At the r²SCAN+rVV10 level, NaSbI4 [C2/m] shows a formation energy of -0.71 eV per atom. According to r2SCAN, rhombohedral Fe₃Co₂ [R3̄m] has a formation energy of -0.16 eV per atom. At the r2SCAN level, hexagonal TmCo₄B [P6/mmm] shows a formation energy of -0.26 eV per atom. According to vdW-DF-cx, trigonal SnTe₂ [P3̄m1] has a formation energy of -0.13 eV per atom. At the r2SCAN level, rhombohedral ordered Sn₀.₈Ge₀.₂Te₀.₈Se₀.₂ [R3m] shows a formation energy of -0.23 eV per atom. At the r2SCAN level, Pu4C2Cl5 [Immm] shows a formation energy of -1.73 eV per atom. According to r2SCAN, orthorhombic ScPd₂ [Fddd] has a formation energy of -0.86 eV per atom. At the HSE06 level, orthorhombic Li₂CdTiO₄ [Pmn2₁] shows a formation energy of -2.31 eV per atom. At the r2SCAN level, SrCa2Ag4 [Immm] shows a formation energy of -0.29 eV per atom. According to HSE06, tetragonal IrTaO₄ [I4₁md] has a formation energy of -1.97 eV per atom. At the r2SCAN level, DyNi2Ga [Pnma] shows a formation energy of -0.54 eV per atom. According to r²SCAN+rVV10, ZnSb2 [I4122] has a formation energy of 0.02 eV per atom. At the r²SCAN+U level, tetragonal MgAu₂O₄ [I4₁/amd] shows a formation energy of -0.99 eV per atom. According to HSE06, monoclinic Mg₂Si₅N₈ [Cc] has a formation energy of -1.17 eV per atom. According to r²SCAN+U, trigonal MnPdTeO₆ [P3̄1c] has a formation energy of -1.24 eV per atom. At the r²SCAN+rVV10 level, monoclinic AgZnGaPo₃ [Cm] shows a formation energy of -0.14 eV per atom. According to r2SCAN, Sc4NS3 [Cmmm] has a formation energy of -2.07 eV per atom. At the r²SCAN+rVV10 level, orthorhombic Sc₄O [Cmce] shows a formation energy of -1.29 eV per atom. At the r2SCAN level, trigonal Tl₂IrF₆ [P3̄m1] shows a formation energy of -1.90 eV per atom. According to HSE06, monoclinic Fe₂(SO₄)₃ has a formation energy of -1.51 eV per atom. Measurements on it find a formation enthalpy of -2585.2 kJ/mol, or -1.5761 eV/atom (monoclinic, 298.15 K, acid solution calorimetry). According to r²SCAN+rVV10, Nb3Mo3AlSn [Pmm2] has a formation energy of -0.21 eV per atom. According to r2SCAN, monoclinic GaAl₂N₃ [Cm] has a formation energy of -1.30 eV per atom. At the HSE06+D3 level, LiMg2InTe4 [I-42m] shows a formation energy of -0.84 eV per atom. According to r²SCANh, pyrochlore Lu₂Pt₂O₇ has a formation energy of -2.23 eV per atom. According to r²SCAN+U, PdCr2O6 [Pnnm] has a formation energy of -1.51 eV per atom. At the r2SCAN level, ZnPt3O6 [Cmmm] shows a formation energy of -0.85 eV per atom. According to r2SCAN, monoclinic HfZr₃O [C2/m] has a formation energy of -1.20 eV per atom. At the r2SCAN level, hexagonal TmMn₂ [P6₃/mmc] shows a formation energy of -0.12 eV per atom. According to rev-vdW-DF2, (NO2)SbF6 [Cmmm] has a formation energy of -1.66 eV per atom. According to HSE06, orthorhombic AgGaSeS [I2₁2₁2₁] has a formation energy of -0.61 eV per atom. At the r2SCAN level, monoclinic Cu₂GeSe₃ [Cc] shows a formation energy of -0.29 eV per atom. Measurements on it find a formation enthalpy of -173.9 kJ/mol (powder, 298 K, EMF with a solid Cu+ electrolyte). At the HSE06 level, monoclinic Zn₂TeO₅ [C2/c] shows a formation energy of -1.25 eV per atom.